DFT results

SevenNet-l3i5 (machine-learned potential) gives Sc4AlGaN6 (scandium aluminum gallium nitride) (C2/m) a volume of 11 Å³ per atom. PBEsol gives InAlSb2 (indium aluminum antimonide) (P-4m2) a volume of 32 Å³ per atom. rev-vdW-DF2 gives ScGe2SbTe5 (P3m1) a volume of 29 Å³ per atom. PBEsol predicts that the Ni-Cd-Bi compound NiCdBi8 (C222) has a density of 10.73 g/cm³, a mean distance to the nearest neighbour of 2.843 Å, a lattice constant a of 6.674 Å, a lattice constant b of 12.54 Å, a lattice constant c of 6.818 Å and a mean distance from the Bi site to its first shell of neighbours of 2.824 Å. PBE predicts that Cu2O (copper oxide) (Pn-3m) has a lowest optical phonon at the zone centre (negative if imaginary) of 67.00 cm⁻¹. PBEsol predicts that an isolated sheet of CdSeMoO6 has a theoretical band gap of 3.4 eV. PBEsol predicts that Cd2SSe (R-3m) has a volume of 21 Å³ per atom. PBE gives Cu2GaAlO4 (copper gallium aluminum oxide) (C2/m) ((001) in-plane biaxial strain of -1%) a longest distance from Ga to its first shell of neighbours of 2.020 Å. PBEsol gives Zn2SSe (P3m1) (+2% biaxial (0001) strain at constant perpendicular cell length) a mean distance to the nearest neighbour of 2.383 Å, a shortest distance from S to its first shell of neighbours of 2.333 Å and a longest distance from S to its first shell of neighbours of 2.392 Å. LDA predicts that B1 CaSe has a volume of 24 Å³ per atom. PBEsol predicts that CaRu2HfO6 (calcium ruthenium hafnium oxide) (R32) (at the lattice parameters of CaAl2HfO6) has a magnetic moment of 0.1 μB per atom. PBE gives Zn2SeTe (R-3m) a lattice constant a of 3.896 Å, a lattice constant c of 19.65 Å, a density of 6.504 g/cm³ and a mean distance to the nearest neighbour of 2.745 Å. CHGNet 0.3.0 (machine-learned potential) gives Rb2PtS2 (rubidium platinum sulfide) (Immm) (under uniaxial strain of -3.6% in the [100] direction) an energy relative to the unstrained cell of 5.880 meV/atom and a uniaxial stress, positive in tension of -1.708 GPa. SevenNet-0 (machine-learned potential) gives cubic BP a volume of 12 Å³ per atom. Experimentally, it has a volume of 11.77 Å³/atom (diffraction). PBEsol gives FeB4 (iron boride) (Pnnm) ((010) in-plane biaxial strain of -1.5%) a lattice constant a of 4.401 Å, a lattice constant b of 5.300 Å, a lattice constant c of 2.947 Å, a density of 4.787 g/cm³, a mean distance to the nearest neighbour of 1.758 Å and a shortest distance from B to its first shell of neighbours of 1.701 Å. As measured, FeB4 (Pnnm) has a = 4.579, b = 5.298, c = 2.999 Å (diffraction, on the paper's own axes). PET-OMAD-S+D3(BJ) (machine-learned potential) predicts that MgCd5S6 (P3m1) (on the lattice of MgCd5Se6) has a lowest optical phonon at the zone centre (negative if imaginary) of 28.41 cm⁻¹. r2SCAN gives the Fe-Ni compound FeNi (Pm-3m) a density of 8.281 g/cm³, a mean distance to the nearest neighbour of 2.462 Å, a lattice constant a of 2.843 Å and a mean distance from the Ni site to its 8 nearest neighbours of 2.462 Å. Experiment gives FeNi (tetrataenite, P4/mmm) a density of 8.275 g/cm³ (calculated from cell). PBEsol predicts that InGa4Sb5 (R3m) (+2% biaxial strain in the (0001) plane, other dimensions held) has a mean distance to the nearest neighbour of 2.685 Å, a shortest distance from Ga to its first shell of neighbours of 2.664 Å and a longest distance from Ga to its first shell of neighbours of 2.713 Å. PBEsol predicts that Sn2Si4C3Ge3 (Cm) ((010) in-plane biaxial strain of +1.2%) has a volume of 17 Å³ per atom. revTPSS predicts that CaIn2Si2 (P4mm) (+1% biaxial strain in the (001) plane) (remark: doubtful) has a density of states within about 0.2 eV of the Fermi level of 0.153 states/eV per atom. GW (G₀W₀@PBE) predicts that 1T-HfSe2 (P-3m1) (sheared by +1.2% between the [11-20] and [0001] axes) has a theoretical smallest direct gap of 2.061 eV. As measured, unstrained HfSe2 (1T, P-3m1) has a smallest direct gap of 2.02 eV (reflectivity). HSE06@PBE predicts that CaZrO3 (calcium zirconium oxide) (P3m1) ((0001) in-plane biaxial strain of -2%) has a theoretical smallest direct gap of 5.543 eV. EAM (force field) predicts that the Co-Cu-Al compound CoCuAl5 (Cm) ((010) in-plane biaxial strain of +1%) has an energy relative to the unstrained cell of 1.455 meV/atom and a mean in-plane stress, positive in tension of 1.507 GPa. PBEsol gives LiNbO3-type MnTiO3 (pressurized to 8 GPa) a largest spin moment on one atom of 4.042 μB. Experimentally, MnTiO3 (R3c) at ambient pressure has an ordered moment of 3.9 μB (for Mn, at 2 K, by neutron diffraction). PBE predicts that body-centered cubic Ir has a density of states within about 0.2 eV of the Fermi level of 1.480 states/eV per atom, a mean Fermi velocity of 4.477 10⁵ m/s, a spin polarisation near the Fermi level of -22.69 %, a largest spin moment on one atom of 0.576 μB and an energy relative to the fcc structure of 619.8 meV/atom. RPBE gives cristobalite-type BPO4 a mean electronic relative permittivity of 2.578, a long-wavelength refractive index (mean over directions) of 1.605 and a birefringence (extraordinary less ordinary index) of 0.006. When it is measured, the electronic permittivity is 2.7 (tetragonal I-4, single crystal, in the basal plane, 300 K, FTIR reflectivity), the refractive index is 1.597 (high-cristobalite type, at 589 nm, mean index) and the size of the birefringence is 0.0056 (at 589 nm). PBEsol gives Cs2Pb2Cl3Br3 (P-4m2) ((001) in-plane biaxial strain of -1%) a volume of 37 Å³ per atom. PBEsol gives TaNbN2 (P-6) (on the lattice of TaVN2) a mean distance to the nearest neighbour of 2.029 Å and a mean distance from the Nb site to its first shell of neighbours of 2.047 Å. PBE gives InGaSb2 (indium gallium antimonide) (P3m1) ((0001) in-plane biaxial strain of -2%) a lattice constant a of 4.442 Å, a lattice constant c of 7.545 Å, a density of 5.513 g/cm³, a mean distance to the nearest neighbour of 2.723 Å, a shortest distance from Sb to its first shell of neighbours of 2.694 Å and a longest distance from Sb to its first shell of neighbours of 2.865 Å. mBJ predicts that Mg3Zn5O8 (magnesium zinc oxide) (Cm) (under uniaxial strain of -1.5% in the [100] direction) has a theoretical band gap of 3.4 eV. LDA gives an isolated sheet of HfSnSe4 (hafnium tin selenide) (-2% uniaxial strain along the shortest lattice vector) a work function of 6.0 eV. LDA (VWN) gives Sc2Ge2Se2S3 (P3m1) ((0001) in-plane biaxial strain of +1%) a theoretical smallest direct gap of 0.818 eV.